DFT results

compound, space group, case, functional, remark, result, expt.
In4Cu3Ni5, P3m1, at 4 GPa, DFT-PBEsol, -, average DOS within approximately ±0.4 eV of the Fermi level 0.536 states/eV per atom, -
NbCo6Al5, Cmmm, -, HISS, -, average DOS within approximately ±0.4 eV of the Fermi level 0.380 states/eV per atom; electron spin polarization in an energy window around EF -39.03 %; maximum spin magnetic moment on a single atom 1.584 μ_B, -
In4SiS3, P2/c, -, DFT-PBEsol, -, average DOS within approximately ±0.4 eV of the Fermi level 0.250 states/eV per atom; G_Hill 31.31 GPa; Hill-averaged Young's modulus 80.99 GPa; largest normal-mode wavenumber at the simulation cell's Brillouin-zone center 284.0 cm-1; energy per atom referenced to the I4/mmm atomic arrangement 9.818 meV per atom; νH 0.293, -
Al4AgCuMo10, I-42m, -, N12, -, average DOS within approximately ±0.4 eV of the Fermi level 0.646 states/eV per atom, -
MoZrSi, Pnma, -2% (100) biaxial strain, DFT-PBEsol, -, average DOS within approximately ±0.4 eV of the Fermi level 0.461 states/eV per atom; ΔE vs. the undeformed cell 14.35 meV per atom; average in-plane stress (tensile positive) -7.001 GPa, -
MnRhPd6, P4/mmm, -, MS-PBEl, doubtful, average DOS within approximately ±0.4 eV of the Fermi level 1.198 states/eV per atom; maximum spin magnetic moment on a single atom 4.077 μ_B, -
V2Pt2Se5Te3, P3m1, -, OFR2, "doubtful: the average over energy may be far from the value at the Fermi level itself, and can even change the other way", average DOS within approximately ±0.4 eV of the Fermi level 0.563 states/eV per atom, -
SnSi6C3Ge4, R3m, -, GFN1-xTB (tight binding), -, average DOS within approximately ±0.4 eV of the Fermi level 0.101 states/eV per atom, -
AlZn2Au8, C2/m, "(100)-plane biaxial strain: -3%, cell clamped out of plane", DFT (r2SCAN), -, average DOS within approximately ±0.4 eV of the Fermi level 0.250 states/eV per atom; average in-plane stress (tensile positive) -10.64 GPa, -
TiMo3SSe7, Cm, at 2 GPa, r2SCAN+rVV10, -, average DOS within approximately ±0.4 eV of the Fermi level 0.304 states/eV per atom, -
FeCuSr2O3S, P4/nmm, -, DFT (r2SCAN), -, average DOS within approximately ±0.4 eV of the Fermi level 0.166 states/eV per atom; electron spin polarization in an energy window around EF -68.25 %; maximum spin magnetic moment on a single atom 3.847 μ_B, "ordered moment 3.42 μB (for Fe, 1.5 K, neutron powder diffraction)"
TiWNb2O8, Cmmm, -, DFT-PBEsol, -, average DOS within approximately ±0.4 eV of the Fermi level 0.483 states/eV per atom; G_Hill 102.2 GPa; Hill-averaged Young's modulus 270.7 GPa; νH 0.324; polycrystalline longitudinal sound velocity 7.636 km s⁻¹; polycrystalline transverse sound velocity 3.896 km s⁻¹, -
Fe9Al2Pt, P-3m1, on the lattice of Fe9Al2In, DFT (r2SCAN), -, average DOS within approximately ±0.4 eV of the Fermi level 0.687 states/eV per atom; electron spin polarization in an energy window around EF -56.92 %; single-crystal elastic constant C11 216.9 GPa; single-crystal elastic constant C12 154.0 GPa; single-crystal elastic constant C13 99.79 GPa; single-crystal elastic constant C33 237.2 GPa, -
BiIn2Se, Fd-3m, -, DFT (r2SCAN), -, average DOS within approximately ±0.4 eV of the Fermi level 0.442 states/eV per atom; G_Hill 12.77 GPa; Hill-averaged Young's modulus 35.38 GPa; largest normal-mode wavenumber at the simulation cell's Brillouin-zone center 123.5 cm-1; energy per atom referenced to the C2/m atomic arrangement 46.94 meV per atom; νH 0.385, -
HfZr3Ti3Tl, P3m1, -, DFT (LDA), -, average DOS within approximately ±0.4 eV of the Fermi level 1.246 states/eV per atom, -
Sc4WMn5, P4/mmm, spins alternating (100) planes, DFT-PBEsol, -, average DOS within approximately ±0.4 eV of the Fermi level 1.333 states/eV per atom; maximum spin magnetic moment on a single atom 2.056 μ_B; total energy relative to the ferromagnetically initialized calculation 50.91 meV per Mn atom, -
Pd5AuCu8, Amm2, at 10 GPa, DFT (r2SCAN), -, average DOS within approximately ±0.4 eV of the Fermi level 0.362 states/eV per atom, -
Ni2SbPO8, Imm2, -, mBEEF, -, average DOS within approximately ±0.4 eV of the Fermi level 0.125 states/eV per atom; electron spin polarization in an energy window around EF 89.69 %; maximum spin magnetic moment on a single atom 1.068 μ_B, -
HgInAu4Ag2Mg4, P2/m, -, r2SCAN+rVV10+SOC, -, average DOS within approximately ±0.4 eV of the Fermi level 0.245 states/eV per atom, -
Mn3STe2, P3m1, using the Zn3STe2 cell parameters, DFT (r2SCAN), -, average DOS within approximately ±0.4 eV of the Fermi level 0.378 states/eV per atom; electron spin polarization in an energy window around EF -72.59 %; maximum spin magnetic moment on a single atom 4.449 μ_B, -
CdCu2GeSe2Te2, P1, ordered P1 structure with 50% unlike-atom pairs, DFT (r2SCAN), -, average DOS within approximately ±0.4 eV of the Fermi level 0.332 states/eV per atom; energy per atom referenced to the C2 atomic arrangement 69.22 meV per atom, -
In4SbAs3Ge4S4, R3m, on the lattice of In4SbAs3Sn4S4, DFT-PBEsol, -, average DOS within approximately ±0.4 eV of the Fermi level 0.102 states/eV per atom, -
GaAl2Mn, P6_3/mmc, +−+− spin arrangement, MGGAC, -, average DOS within approximately ±0.4 eV of the Fermi level 0.431 states/eV per atom; maximum spin magnetic moment on a single atom 2.744 μ_B, -
Rh5Co, P4/mmm, -, DFT (r2SCAN), doubtful, average DOS within approximately ±0.4 eV of the Fermi level 1.232 states/eV per atom, -
Co2AlInO8, P-1, on the lattice of Ir2AlInO8, DFT-PBEsol, -, average DOS within approximately ±0.4 eV of the Fermi level 0.560 states/eV per atom; electron spin polarization in an energy window around EF -66.94 %; maximum spin magnetic moment on a single atom 0.975 μ_B, -
In8CoY2, P4/mmm, using the Sc2CoIn8 cell parameters, DFT (r2SCAN), -, average DOS within approximately ±0.4 eV of the Fermi level 0.371 states/eV per atom; G_Hill 45.55 GPa; Hill-averaged Young's modulus 117.2 GPa; single-crystal elastic constant C11 157.7 GPa; single-crystal elastic constant C12 56.14 GPa; single-crystal elastic constant C13 60.56 GPa, -
GaSb, Pa-3, -, DFT (r2SCAN), -, average DOS within approximately ±0.4 eV of the Fermi level 0.135 states/eV per atom; G_Hill 35.48 GPa; Hill-averaged Young's modulus 86.71 GPa; single-crystal elastic constant C11 96.78 GPa; single-crystal elastic constant C12 29.58 GPa; single-crystal elastic constant C44 36.79 GPa, "GaSb (F-43m): shear modulus 34 GPa (polycrystal, 298 K); GaSb (cubic, F-43m): Young's modulus 76 GPa (298 K)"
AlB2P3, P6_3mc, -, DFT-PBEsol, -, average DOS within approximately ±0.4 eV of the Fermi level 0.117 states/eV per atom, -
Ca7Sb3O2, I4/mmm, on the lattice of Ca7Bi3O2, DFT (LDA), -, average DOS within approximately ±0.4 eV of the Fermi level 0.422 states/eV per atom, -
Ag2Mn2AsS6, C2/m, magnetic moments reversed on every other (100) plane, OFR2, -, average DOS within approximately ±0.4 eV of the Fermi level 0.378 states/eV per atom; maximum spin magnetic moment on a single atom 2.130 μ_B, -
SnTe2, Pa-3, +1.5% (111) biaxial strain, r2SCAN+SOC, doubtful, average DOS within approximately ±0.4 eV of the Fermi level 0.469 states/eV per atom, -
Cd2Sn5Se3Te4, Imm2, using the Sn5Zn2Se3Te4 cell parameters, vdW-DF2, -, average DOS within approximately ±0.4 eV of the Fermi level 0.186 states/eV per atom, -